Task: estimate the DFT-PBE result for polydymite (Ni3S4).
Answer: volume per atom 15.1 Å3/atom
As measured, Ni3S4 (Fd-3m) has a volume of 15.10 Å³/atom (diffraction).